Simulation summary

At the LDA level, MgSe (P63mc) shows a volume of 26.0 Å³ per atom.

At the PW91 level, PbZrO2Se (P4/mmm) shows a computed band gap of 1.05 eV.

At the PET-OMat-S (machine-learned potential) level, ZrAlInC (No. 187) shows a volume of 17.0 Å³ per atom.

According to LDA, Cu3Sn (No. 194) (-3% biaxial strain in the (0001) plane) has a volume of 13.0 Å³ per atom. In experiments on unstrained Cu3Sn (Cmcm), the volume is 14.29 Å³/atom (293 K, diffraction).

According to r²SCAN+D3(BJ)-ATM, BiNbC2 (No. 186) (at 2 GPa) has a volume of 18.4 Å³ per atom.

According to PW91, ordered Sn0.5Ge0.5 (No. 13) (remark: doubtful: it includes the strain energy of another functional's geometry) has a formation energy of 0.18 eV per atom.

At the PBE+U level, CaMn2O3 (P21/m) shows a magnetic moment of 0.00 μB per atom.

At the PBEsol level, Ge5Sn (No. 10) (+1.2% biaxial strain in the (001) plane) shows a volume of 25.2 Å³ per atom.

At the PBE level, Mg2CdZnSe4 (No. 8) shows a computed band gap of 1.52 eV.

At the rev-vdW-DF2 level, H2TeO4 (P212121) (-0.75% biaxial strain in the (001) plane) shows a volume of 11.3 Å³ per atom.

According to LDA, CaSnZnO3 (No. 99) has a formation energy of -1.82 eV per atom.

At the LDA level, Ti2Ta (No. 156) shows a formation energy of 0.07 eV per atom.